Computed values

| Compound | System | Method | Calculated widest gap near the Fermi level [eV] | Calculated gap between filled and empty levels [eV] | observed |
|---|---|---|---|---|---|
| SrSi2-type BaSi₂ | Cd_{Si} center, 3.12% Cd-doped | HISS | 0.485 | 0.485 | undoped BaSi2 (Pnma): band gap = 1.24 eV (diffuse reflectance) |